First-principles data

With DD-RSH-CAM with spin-orbit coupling, we obtain for M'-type yttrium orthotantalate a calculated energy band gap of 6.88 eV. Experiment gives it an optical gap of 5.1 eV (at an unstated temperature, from absorption and luminescence, on a powder). Calculations on olivine-type Ca₂SiSe₄ with r2SCANh yield a calculated energy band gap of 3.50 eV. Calculations on ferrous aluminate spinel with DFT-r2SCAN yield a calculated energy band gap of 0.76 eV. Calculations on YPS₄ (yttrium thiophosphate) (P1̄) with G0W0 with spin-orbit coupling yield a calculated energy band gap of 3.60 eV. With r2SCANh, we obtain for Ag8 Al7 Lu1 O32 Zn16 (I4̄2m) a calculated energy band gap of 1.56 eV. Calculations on As1 Be2 Ta5 (I4/mcm) with DFT-r2SCAN yield a calculated energy band gap of 0.00 eV. With DFT-HSE06, we obtain for ScAl(BO3)2 (R-3) a calculated energy band gap of 6.48 eV. With HSEsol, we obtain for cryolite-type potassium hexafluoroyttrate (P2₁/c) a calculated energy band gap of 8.74 eV. Calculations on Ac1 Cr1 O4 Sr1 (I4mm) with DFT-HSE06 yield a calculated energy band gap of 3.85 eV. Calculations on Co2 Er2 Sn1 (Immm) with DFT-r2SCAN (remark: 4f levels left out) yield a calculated energy band gap of 0.00 eV. With DFT-HSE06, we obtain for Rb1 Sb1 Se2 (C2/c) a calculated energy band gap of 2.03 eV. With DFT-HSE06, we obtain for Ag3CuTa12O32 (P222) a calculated energy band gap of 2.82 eV. With DFT-HSE06, we obtain for Cu2 S2 Se2 Si1 Zn1 (Pc) a calculated energy band gap of 2.46 eV. Calculations on Na2 O11 Ta4 (R3̄c) with an optimally tuned hybrid with spin-orbit coupling yield a calculated energy band gap of 5.52 eV. In the lab, it shows a band gap of 4.1 eV (powder, UV-vis diffuse reflectance). Calculations on H48 Li1 Mn8 Na7 Sr8 (Cm) with DFT-HSE06 yield a calculated energy band gap of 2.51 eV. With DFT-HSE06, we obtain for Mg1 O5 Pb2 (Cmcm) a calculated energy band gap of 1.55 eV. Calculations on Ba2Sc2O5 (Ima2) with DD-r2SCANH with spin-orbit coupling yield a calculated energy band gap of 5.11 eV. Calculations on Mg2NbN3 (C2/m) with DFT-HSE06 yield a calculated energy band gap of 1.77 eV. Calculations on Sr₂SnO₄ (distrontium stannate) (Cmce) with DFT-HSE06 yield a calculated energy band gap of 4.67 eV. In the lab, it shows an optical gap of 4.6 eV (roughly, at an unstated temperature, by optical absorption). With r2SCANh, we obtain for rhombohedral Bi2Te3 (R-3m) a calculated energy band gap of 1.27 eV. Experiment gives it a band gap of 0.13 eV (rhombohedral tetradymite, earlier experiments). With DD-RSH-CAM with spin-orbit coupling, we obtain for O12 W1 Y6 (R3̄) a calculated energy band gap of 5.71 eV. With DFT-r2SCAN, we obtain for Pt8 Rb1 Sr3 (R3m) a calculated energy band gap of 0.00 eV. With DFT-HSE06, we obtain for Al1 Ga2 Sb3 (I4̄m2) a calculated energy band gap of 1.12 eV. With DFT-HSE06, we obtain for Gd1 Mn1 O6 Te1 (C2/c) a calculated energy band gap of 3.25 eV. With r2SCANh, we obtain for Cd1 Mg2 Te3 (Cc) a calculated energy band gap of 2.89 eV. With DFT-HSE06, we obtain for Ca7 O32 Pd1 Sn16 (Cm) a calculated energy band gap of 1.88 eV. With DFT-HSE06, we obtain for HgZn3Se4 (Pmn21) a calculated energy band gap of 1.70 eV. With DFT-HSE06, we obtain for Ca6Sn2NF (Fm-3m) a calculated energy band gap of 0.62 eV. With DFT-HSE06, we obtain for B3 Li1 S6 Sr1 (Cc) a calculated energy band gap of 3.87 eV. Calculations on Zn1 Zr2 (I4/mmm) with r2SCAN+rVV10 yield a calculated energy band gap of 0.00 eV. Calculations on Y2V2O7 (Fd-3m) with r2SCAN+U yield a calculated energy band gap of 0.48 eV. Calculations on Be1 Cd2 O3 (Cmc2₁) with DFT-HSE06 yield a calculated energy band gap of 2.20 eV.